We ran GGA-PBE on TiMn2 (P63/mmc) and found that its near-Fermi-level density of states (DOS, window half-width ≈ 0.4 eV) is 1.244 states/eV per atom.

We ran MACE-MPA-0 (machine-learned potential) on LiNbO3-type lithium metatantalate and found that its mean atomic volume is 10.9 Å^3/atom. When it is measured, the volume is 10.57 Å³/atom (293 K, diffraction).

When ordered SnSe₀.₅Te₀.₅ (R3̄m) (uniaxial strain ∥ [11̄00]: +1.5%) is calculated with GGA-PBE, the a is 4.456 angstrom, the lattice constant c is 42.83 angstrom, the volumetric mass density is 6.063 g/cm^3, the mean nearest-neighbour distance is 3.099 angstrom, the shortest bond length from Sn to its first coordination sphere is 3.046 angstrom and the longest center-to-vertex distance in the Sn coordination polyhedron is 3.193 angstrom.

When GST225 (Cm) is calculated with HSE (remark: doubtful: the gap is so narrow that the bands may be crossed or inverted), the calculated minimum direct energy gap is 0.198 eV. As measured, Ge2Sb2Te5 (hexagonal, P-3m1) has an optical gap of 0.5 eV.

We ran HSE06@PBE on GeSi₂C₃ (P3m1) and found that its calculated bandgap energy is 1.82 eV.

We ran SCAN on TaNb₂N₃ (Immm) (remark: doubtful: it includes the strain energy of another functional's geometry) and found that its formation enthalpy is -1.07 eV atom⁻¹.

When Sr₂MnCoO₆ (Fm3̄m) is calculated with GGA-PBE, the a is 7.708 angstrom, the volumetric mass density is 5.586 g/cm^3 and the mean nearest-neighbour distance is 2.084 angstrom.

We ran GW (G0W0 from PBE) on ordered SrHf₀.₅Zr₀.₅O₃ (P4/mmm) and found that its calculated bandgap energy is 5.00 eV.

We ran GGA-PBE on ordered Sr₀.₅Ca₀.₅SnO₃ (P4/mmm) (remark: doubtful) and found that its reciprocal of the direction-averaged inverse hole effective mass is 1.034 m_0.

We ran GGA-PBE on marcasite-type ruthenium diarsenide and found that its conduction-band effective mass is 0.73 m_0.

When TiMoC (P3m1) is calculated with SevenNet-l3i5 (machine-learned potential), the incompressibility is 204 GPa.

We ran GGA-PBE on Pb2Hg2S3Se (P3m1) (at 1.5 GPa) and found that its reciprocal of the direction-averaged inverse hole effective mass is 0.245 m_0.

When PbZnI₄ (R3̄m) is calculated with LDA, the calculated minimum direct energy gap is 1.938 eV.

When zirconium orthogermanate (Cmmm) is calculated with HSE06@PBE, the calculated minimum direct energy gap is 3.067 eV.

We ran GGA-PBE on ScHf3Al12 (P4mm) (-1% uniaxial strain along [001]) and found that its mean atomic volume is 17.2 Å^3/atom.

We ran GFN1-xTB (tight binding) on SnSiGe2 (P31m) and found that its mean atomic volume is 25.6 Å^3/atom.

When a 2D form of cobaltous chloride is calculated with revPBE, the E_vac − E_VBM is 6.02 eV.

When LiNbO3-type zinc tin trioxide is calculated with GGA-PBE, the formation enthalpy is -1.50 eV atom⁻¹.

We ran r²SCAN on RbCrMo2O8 (P-3) and found that its maximum atom-resolved spin moment is 2.810 Bohr magnetons.

We ran GGA-PBE on ordered Hg₀.₂Cd₀.₄Zn₀.₄S (R3m) (under biaxial strain of +3% in the (0001) plane) and found that its mean atomic volume is 24.7 Å^3/atom.

We ran PBE+D3(BJ) on ordered In₀.₇₅Ga₀.₂₅Te₀.₅Se₀.₅ (P3m1) (uniaxial strain ∥ [112̄0]: +1.6%) and found that its ⟨ε⊥⟩ is -0.426 %.

We ran GGA-PBE on Pb₂TiRuO₆ (Pmm2) (under biaxial strain of -1.6% in the (001) plane) and found that its mean atomic volume is 12.5 Å^3/atom.

We ran mBJ on ordered Ge₀.₅Si₀.₅O₂ (Cmmm) (under biaxial strain of +1.5% in the (001) plane) and found that its calculated bandgap energy is 4.13 eV.

When Sn3Ge3N8 (C2) is calculated with PET-OMAD-S (machine-learned potential), the VRH shear modulus G is 50.04 GPa, the isotropic Young's modulus in the Voigt–Reuss–Hill (VRH) scheme is 124.2 GPa, the ν (Hill average) is 0.241, the Vickers hardness predicted by an empirical model is 7.556 GPa, the longitudinal sound speed in the polycrystalline material is 4.835 km s⁻¹ and the polycrystalline shear wave velocity is 2.825 km s⁻¹.